monoclinic CuAuRb$_2$Se$_2$ (space group C2/m), +2% uniaxial strain along [100], other dimensions held | PBEsol | frequency of the lowest Γ-point optical mode (negative values denote imaginary frequencies): 26.91 1/cm | mean electronic dielectric constant ε$_∞$: 5.054 | mean long-wavelength refractive index: 2.248
trigonal Ir$_3$Mg$_2$Sb (space group P$\bar{3}$m1) | HSE06 | frequency of the lowest Γ-point optical mode (negative values denote imaginary frequencies): 112.7 1/cm
tetragonal SnMn$_2$ (space group I4/mmm) | PBEsol | net magnetic moment μ: 1.37 Bohr magnetons per atom; vs expt.: SnMn2 (P63/mmc): saturation moment per atom 0.9 μB
tetragonal Ni$_2$VSi$_2$ (space group I4/mmm), on the lattice of TaNi2Si2 | r2SCAN | frequency of the lowest Γ-point optical mode (negative values denote imaginary frequencies): 137.2 1/cm
orthorhombic SrAl$_2$O$_4$ (strontium aluminate) (space group Ama2) | DD-r2SCANH | computed minimum direct band gap: 7.563 eV; vs expt.: SrAl2O4 (P21): optical gap 6.5 eV (onset of fundamental absorption in VUV spectra)
rhombohedral CaLa (space group R$\bar{3}$m) | PBEsol | volume: 36.7 Å3/atom
tetragonal TiAgLiMgSe$_4$ (space group I$\bar{4}$) | LDA | computed energy band gap: 1.16 eV
monoclinic SnCdAsSb (space group Cc) | r2SCAN | E$_f$: -0.14 eV per atom
orthorhombic Cu$_5$IrTi$_2$ (space group C222) | PET-OMat-S (machine-learned potential) (remark: without LO-TO splitting) | highest Γ-point phonon frequency: 261 1/cm
orthorhombic GaInTe$_3$ (space group Cmc2$_1$) | PBEsol+D3(BJ) | volume: 29.4 Å3/atom
trigonal Co$_2$BaO$_6$ (space group P$\bar{3}$1m) | PBEsol | B$_0$: 107 GPa
cubic Ni$_4$AlSb (space group F$\bar{4}$3m) | PET-OMat-S (machine-learned potential) | B$_0$: 147 GPa
rhombohedral Zn$_2$Pb$_3$Se$_5$ (space group R3m), +2% biaxial strain in the (0001) plane, other dimensions held | rVV10 (remark: without LO-TO splitting) | highest Γ-point phonon frequency: 216 1/cm
tetragonal RuFeMn$_4$Ti$_6$ (space group I4/mmm) | PBEsol | net magnetic moment μ: 0.17 Bohr magnetons per atom
cubic AgLaMg$_2$ (space group F$\bar{4}$3m) | LDA | E$_f$: -0.20 eV per atom
Zn3Te2Se (space group Immm) | HSE06 | computed energy band gap: 0.00 eV
Al2TeSe4 (space group I4/m) | r2SCAN | E$_f$: -0.73 eV per atom
orthorhombic Ga$_2$InAlAs$_3$Sb (space group Amm2), +3% biaxial strain in the (001) plane | TASK | computed energy band gap: 0.51 eV
cubic Cs$_2$PtF$_6$ (cesium hexafluoroplatinate(IV)) (space group Fm$\bar{3}$m) | vdW-DF2 | E$_f$: -2.51 eV per atom
rhombohedral Cd$_2$CsBO$_3$Cl$_2$ (space group R32) | r2SCAN | mean electronic dielectric constant ε$_∞$: 2.415 | mean long-wavelength refractive index: 1.554 | optical birefringence (extraordinary minus ordinary): -0.006
monoclinic AlIn$_3$N$_2$As$_2$ (space group Cm) | HSE06 | computed energy band gap: 0.00 eV
Ta2Si (space group P-3m1), -2% biaxial strain in the (10-10) plane | PBEsol | frequency of the lowest Γ-point optical mode (negative values denote imaginary frequencies): 120.3 1/cm
orthorhombic Al$_2$In$_2$As$_3$P (space group Amm2) | HSE06 (remark: doubtful: it includes the strain energy of another functional's geometry) | E$_f$: -0.49 eV per atom
trigonal KAlMo$_2$O$_8$ (potassium aluminum molybdate) (space group P$\bar{3}$m1) | mBEEF | volume: 16.0 Å3/atom